Calculated properties

Q: What does MS1 give for rhombohedral MoPb3O6 (R-3, #148)?
A: The calculated minimum vertical band gap is 1.410 eV.

Q: What does HSE03 give for Nb3Ru (P4/mmm)?
A: The calculated Eg is 0.0 eV.

Q: What does GGA-PBEsol give for cubic In2Ni6N (Fm-3m, #225)?
A: The formation energy is -0.2 eV per atom.

Task: estimate the r²SCAN+D3(BJ)-ATM result for Sr2AlAsO6 (Fm-3m) (+2% uniaxial strain along [111]).
Answer: strain-induced change in total energy 5.165 meV per atom and uniaxial stress (tension positive) 7.664 GPa

Q: What does EV93 give for trigonal SrLaKF6 (P3, #143)?
A: The average ε∞ is 2.397, the orientationally averaged refractive index in the long-wavelength limit is 1.548 and the double refraction (ne − no) is 0.023.

Task: estimate the optB88-vdW result for tetragonal PtLaSiN (P4/nmm, #129).
Answer: volume per atom 17 Å3/atom

Task: estimate the r²SCAN result for Sn3Ge11 (R3m) (remark: without LO-TO splitting).
Answer: maximum zone-center phonon frequency (no LO-TO splitting) 281 1/cm

Q: What does GGA-PBEsol give for chalcopyrite AgInS2 (I-42d) (+1.5% shear strain between [100] and [001])?
A: The strain-induced change in total energy is 0.386 meV per atom and the tangential stress is 0.346 GPa.

Task: estimate the HSE result for cubic PtGeS (P213, #198).
Answer: calculated Eg 1.5 eV

Task: estimate the r²SCAN+D4 result for Au2InAlSe4 (I-4).
Answer: formation energy -0.5 eV per atom

Task: estimate the r²SCAN+rVV10 result for LiNi2P2 (I4/mmm) (+3% biaxial strain in the (001) plane).
Answer: calculated Eg 0.0 eV

Task: estimate the r²SCAN result for orthorhombic AuRb2Br3Cl (Amm2, #38).
Answer: formation energy -1.4 eV per atom

Q: What does r²SCAN give for trigonal HgCd3STe3 (P3m1, #156) (remark: without LO-TO splitting)?
A: The maximum zone-center phonon frequency (no LO-TO splitting) is 264 1/cm.

Task: estimate the HISS result for orthorhombic Zn2Ca2Ba (Cmmm, #65).
Answer: bulk modulus K 21 GPa

Q: What does HSE give for monoclinic HfCaGeO5 (C2/c, #15) ((001)-plane biaxial strain: +1%)?
A: The calculated Eg is 5.6 eV.

Q: What does r²SCAN give for fergusonite LuNbO4 (C2/c) (+2.4% uniaxial strain along [100], other dimensions held)?
A: The minimum optical phonon frequency ω_min at the Γ point (imaginary modes negative) is 108.1 1/cm, the average ε∞ is 4.559 and the orientationally averaged refractive index in the long-wavelength limit is 2.135.

Q: What does GGA-PBEsol give for orthorhombic ZrHfB4 (Pmmm, #47)?
A: The formation energy is -1.1 eV per atom.

Q: What does HSE give for orthorhombic Cu2CdSiS4 (Pmn21, #31) (with the lattice vectors of MnCu2SiS4) (remark: without LO-TO splitting)?
A: The maximum zone-center phonon frequency (no LO-TO splitting) is 547 1/cm.

Q: What does HSE give for TaB4 (P63/mmc)?
A: The DOS within ~0.2 eV of EF is 0.176 states/eV per atom.

Q: What does Stillinger-Weber (force field) give for tetragonal Zn5S2Se2Te (I-4m2, #119)?
A: The G_VRH is 30.51 GPa, the Young's modulus E in the Hill approximation is 81.70 GPa, the C11 is 143.5 GPa, the C12 is 55.42 GPa, the C13 is 65.14 GPa and the C33 is 106.5 GPa.

Q: What does r²SCAN give for rhombohedral CdBa2TeO6 (R-3, #148) ((0001)-plane biaxial strain: +2.4%)?
A: The calculated Eg is 1.8 eV.
Experimentally, unstrained CdBa2TeO6 (I4/m) has a band gap of 3.3 eV (powder, diffuse reflectance).

Task: estimate the r²SCAN result for CuAl2-type NiTa2 (I4/mcm, #140).
Answer: minimum optical phonon frequency ω_min at the Γ point (imaginary modes negative) 80.56 1/cm

Q: What does r²SCAN give for trigonal InCd2Pd9 (P-3m1, #164)?
A: The formation energy is -0.3 eV per atom.

Task: estimate the GGA-PBEsol result for rhombohedral InHf2N (R-3m, #166).
Answer: minimum optical phonon frequency ω_min at the Γ point (imaginary modes negative) 83.41 1/cm

Task: estimate the B3PW91 result for h-BN (P63/mmc) (+1.2% uniaxial strain along [1-100]).
Answer: calculated minimum vertical band gap 6.261 eV
Measurements on BN (hexagonal (layered), P63/mmc) find a smallest direct gap of 6.42 eV (film, 300 K, photocurrent excitation spectroscopy).

Task: estimate the PET-OMAD-S (machine-learned potential) result for orthorhombic GeSi3O8 (Pmmm, #47).
Answer: bulk modulus K 269 GPa

Task: estimate the GGA-PBEsol result for hexagonal ZnRuZr (P-62m, #189).
Answer: crystallographic density Dx 8.796 g/cm³, avg. NN distance rNN 2.653 Å, a 7.216 Å, c 3.237 Å and average Zn-site bond length (4 nearest neighbors) 2.603 Å

Q: What does GGA-PBEsol give for LaFeCo2 (R-3m)?
A: The minimum optical phonon frequency ω_min at the Γ point (imaginary modes negative) is 72.89 1/cm.

Task: estimate the SevenNet-0 (machine-learned potential) result for Ru2FePd5 (I4/mmm) (remark: not the ground state).
Answer: volume per atom 15 Å3/atom

Q: What does r²SCAN give for LaOH (R-3m) (on the lattice of AcOH) (remark: without LO-TO splitting)?
A: The maximum zone-center phonon frequency (no LO-TO splitting) is 741 1/cm.

Task: estimate the r²SCAN+D3(BJ)-ATM result for chalcopyrite AlCuTe2 ((100)-plane biaxial strain: +1.5%).
Answer: calculated minimum vertical band gap 1.649 eV
Experiment gives unstrained AlCuTe2 (chalcopyrite, I-42d) a band gap of 2.06 eV (300 K).

Q: What does r²SCAN give for orthorhombic AlGaPN (Pmm2, #25)?
A: The formation energy is -0.6 eV per atom.